Calculated properties

trigonal TaHf₂C₂Si (P3m1) by GGA-PBEsol -> V/N 14 Å3/atom
defect chalcopyrite cadmium gallium telluride by GGA-PBE -> theoretical VBM–CBM gap 1.0 eV
titanium nitride by GGA-PBEsol -> average DOS within approximately ±0.2 eV of the Fermi level 0.405 states/eV per atom, average vF 7.294 10⁵ m/s, Hill shear modulus 202.5 GPa, Hill-averaged Young's modulus 497.0 GPa, second-order elastic constant C11 650.0 GPa, second-order elastic constant C12 130.3 GPa; vs experimental value: shear modulus 173 GPa (Brillouin scattering), Young's modulus 440 GPa, C11 625 GPa (cubic), C12 165 GPa (cubic)
zinc-blende GaAs (F-43m) by GGA-PBE -> V/N 24 Å3/atom; vs experimental value: volume 22.59 Å³/atom (diffraction)
orthorhombic Sc₅InN₆ (Cmmm), +0.75% (100) biaxial strain by GGA-PBE -> V/N 12 Å3/atom
CuO (P42/mmc), +1.5% biaxial strain in the (100) plane by GGA-PBEsol -> V/N 11 Å3/atom; vs experimental value: unstrained CuO (C2/c): volume 10.13 Å³/atom (diffraction)
monoclinic copper indium diselenide (C2/m) by GGA-PBE -> average DOS within approximately ±0.2 eV of the Fermi level 0.432 states/eV per atom, average vF 4.392 10⁵ m/s
tetragonal La₂RuAlO₆ (P4/mmm) by rev-vdW-DF2 -> theoretical VBM–CBM gap 0.0 eV
demicheleite-(Br) (BiSBr) (Pnma), +2.4% uniaxial strain along [010] by DFT-LDA -> mh* (harmonic average over directions) 1.115 m₀
NbMn2P12 (C2/c) by GGA-PBE -> highest spin moment of any atom 0.230 μ_B
VSe2, sheet by revPBE (remark: doubtful) -> E_vac − EF 5.2 eV
monoclinic Sc₅GaN₆ (C2/m), with the lattice vectors of Sc₅InN₆ by GGA-PBEsol -> ⟨dNN⟩ 2.228 Å, mean bond length between the Ga site and its 6 nearest neighbours 2.232 Å
orthorhombic TiVSi₂ (Immm), [001] axis strained by +3%, remaining dimensions unchanged by GGA-PBEsol -> ⟨dNN⟩ 2.558 Å, shortest Ti–X distance (X in the first shell) 2.582 Å, distance from Ti to its farthest first-shell neighbor 2.837 Å
SrPd2Ge2 (I4/mmm), at 8 GPa by DFT-LDA -> average DOS within approximately ±0.2 eV of the Fermi level 0.576 states/eV per atom
GeSiO4 (Cmmm) by GGA-PBEsol -> Hill shear modulus 166.9 GPa, Hill-averaged Young's modulus 413.2 GPa
rhombohedral HZO (R3̄m) by LAK -> theoretical minimum direct energy gap 4.180 eV
orthorhombic ZrNbW₂N₄ (Pmm2), -0.5% (001) biaxial strain by GGA-PBEsol -> average DOS within approximately ±0.2 eV of the Fermi level 0.255 states/eV per atom, ΔE vs. the undeformed cell 1.180 meV atom⁻¹, half-trace of the in-plane stress tensor (compression negative) -3.382 GPa
orthorhombic TaMoO₄ (Cmmm) by GGA-PBE (remark: doubtful) -> average DOS within approximately ±0.2 eV of the Fermi level 0.924 states/eV per atom, highest spin moment of any atom 0.000 μ_B, near-EF spin polarization 64.97 %
orthorhombic SrCa₃Si₈ (C222), -2.4% [010] uniaxial strain by r2SCAN+D4 -> average DOS within approximately ±0.4 eV of the Fermi level 0.270 states/eV per atom
diamond-cubic Ge (Fd-3m), at 8 GPa by rSCAN -> V/N 21 Å3/atom; vs experimental value: Ge (Fd-3m) at ambient pressure: volume 22.64 Å³/atom (298 K, diffraction)
rhombohedral Be₃CdS₃Se (R3m) by GGA-PBEsol -> theoretical VBM–CBM gap 0.8 eV
forsterite (Mg2SiO4) (Pnma), -3% uniaxial strain along [100] by PET-OMat-S (machine-learned potential) -> V/N 11 Å3/atom; vs experimental value: unstrained Mg2SiO4 (Pnma): volume 10.37 Å³/atom (298 K, diffraction)
tetragonal hafnium germanate (P4̄m2), with the lattice vectors of HfSnO₄ by SevenNet-l3i5 (machine-learned potential) (remark: without LO-TO splitting) -> top zone-centre optical mode 635 1/cm
rhombohedral LaGaO3 (R-3c), +1.2% biaxial strain in the (0001) plane by GGA-PBE (remark: without LO-TO splitting) -> top zone-centre optical mode 637 1/cm